Computed values

rutile NiF2 (P42/mnm), -0.8% uniaxial strain along [110] / DFT-PBEsol / lattice constant a 4.617 Å / lattice constant c 3.056 Å / density 4.929 g/cm³ / mean distance to the nearest neighbour 1.978 Å / shortest distance from Ni to its first shell of neighbours 1.971 Å / longest distance from Ni to its first shell of neighbours 2.001 Å; vs lab value: unstrained NiF2 (P42/mnm): a = 4.65 Å, density 4.7 g/cm³ (298 K)
AgLiS (Cmcm, orthorhombic), under biaxial strain of -1% in the (010) plane / DFT (LDA) / lattice constant a 4.462 Å / lattice constant b 6.453 Å / lattice constant c 7.037 Å / density 4.816 g/cm³ / mean distance to the nearest neighbour 2.368 Å / shortest distance from Li to its first shell of neighbours 2.378 Å
CuFe₅Se₆ (P3̄m1, trigonal) / DFT-PBEsol / lattice constant a 3.670 Å / lattice constant c 15.13 Å / density 7.684 g/cm³ / mean distance to the nearest neighbour 2.432 Å / shortest distance from Cu to its first shell of neighbours 2.576 Å / longest distance from Cu to its first shell of neighbours 2.647 Å
Mo₂Ta₂CN₃ (P3m1, trigonal) / DFT-PBE / lattice constant a 2.928 Å / lattice constant c 11.52 Å / density 11.81 g/cm³ / mean distance to the nearest neighbour 2.202 Å
HfTi₃Si₂Ge₂ (Pm, monoclinic), -1% [100] uniaxial strain / DFT-PBEsol / lattice constant a 5.050 Å / lattice constant b 3.714 Å / lattice constant c 6.665 Å / density 6.954 g/cm³ / mean distance to the nearest neighbour 2.533 Å / shortest distance from Ti to its first shell of neighbours 2.541 Å
Ba4HfZrTi2O12 (Amm2) / DFT-PBE / lattice constant a 8.165 Å / lattice constant b 8.265 Å / lattice constant c 8.416 Å / density 6.472 g/cm³ / mean distance to the nearest neighbour 2.149 Å / shortest distance from Zr to its first shell of neighbours 2.070 Å
SnGe₇SSe₇ (Pm, monoclinic), +0.75% [001] uniaxial strain / rVV10 / lattice constant a 4.496 Å / lattice constant b 3.959 Å / lattice constant c 22.76 Å / density 4.968 g/cm³ / mean distance to the nearest neighbour 2.609 Å / shortest distance from Se to its first shell of neighbours 2.604 Å
CeHfO₄ (C2/c, monoclinic) / DFT-PBEsol / lattice constant a 7.114 Å / lattice constant b 10.82 Å / lattice constant c 5.177 Å / density 8.493 g/cm³ / mean distance to the nearest neighbour 2.075 Å / β of the conventional cell 131.4 °
GeSiC₂ (P3m1, trigonal), under biaxial strain of +2.4% in the (112̄0) plane / DFT-PBEsol / lattice constant a 3.198 Å / lattice constant c 5.303 Å / density 4.479 g/cm³ / mean distance to the nearest neighbour 1.935 Å / shortest distance from Ge to its first shell of neighbours 1.963 Å / longest distance from Ge to its first shell of neighbours 2.038 Å
Fe₂Se₃O₉ (P6₃/m, hexagonal) / PBE+U / lattice constant a 8.143 Å / lattice constant c 7.498 Å; vs lab value: a = 7.872, c = 7.326 Å (293 K, diffraction)
Ga₃PNSb (Imm2, orthorhombic) / DFT-PBE / lattice constant a 3.736 Å / lattice constant b 3.897 Å / lattice constant c 16.50 Å / density 5.196 g/cm³ / mean distance to the nearest neighbour 2.273 Å
In3GaO6 (R32) / DFT-PBEsol / lattice constant a 5.392 Å / lattice constant c 28.54 Å / density 7.074 g/cm³ / mean distance to the nearest neighbour 2.053 Å / shortest distance from In to its first shell of neighbours 2.101 Å / longest distance from In to its first shell of neighbours 2.296 Å
ZrTiSi₄ (C2/m, monoclinic), under biaxial strain of +0.8% in the (100) plane / DFT-PBEsol / lattice constant a 13.89 Å / lattice constant b 3.633 Å / lattice constant c 7.273 Å / density 4.551 g/cm³ / mean distance to the nearest neighbour 2.526 Å / shortest distance from Si to its first shell of neighbours 2.359 Å
GeSi3O8 (P-4) / DFT (r2SCAN) / lattice constant a 4.941 Å / lattice constant c 7.423 Å / density 2.610 g/cm³ / mean distance to the nearest neighbour 1.627 Å / shortest distance from O to its first shell of neighbours 1.617 Å / longest distance from O to its first shell of neighbours 1.731 Å
Ag2PbSnS4 (C2/m), +0.8% uniaxial strain along [100] / DFT-PBEsol / lattice constant a 12.58 Å / lattice constant b 3.859 Å / lattice constant c 6.795 Å / density 6.875 g/cm³ / mean distance to the nearest neighbour 2.673 Å / shortest distance from Ag to its first shell of neighbours 2.636 Å
Sn₃SiGe₅C₉ (P31m, trigonal), under biaxial strain of -2% in the (0001) plane / DFT-PBEsol / lattice constant a 5.642 Å / lattice constant c 8.227 Å / density 6.264 g/cm³ / mean distance to the nearest neighbour 1.963 Å / shortest distance from Ge to its first shell of neighbours 1.933 Å / longest distance from Ge to its first shell of neighbours 2.015 Å